DFT results

* CdNiO4 (Imma, No. 74), P = 9 GPa: DFT (PBEsol) longest distance from Ni to its first shell of neighbours 1.871 Å, change in volume -18.45 %
* SnSi2O6 (C2, No. 5), (001)-plane biaxial strain: -0.8%: vdW-DF-cx volume 13.2 Å³/atom
* orthorhombic tridymite (SiO2) (C2221), +1.5% uniaxial strain along [100]: non-SCC DFTB (tight binding) energy relative to the unstrained cell 0.435 meV/atom, uniaxial stress, positive in tension 0.667 GPa
* zinc blende GaP: DFT-LDA (remark: without LO-TO splitting) highest zone-center phonon 364 cm-1 [observed: highest zone-centre phonon 366 cm⁻¹ (300 K, infrared reflectivity)]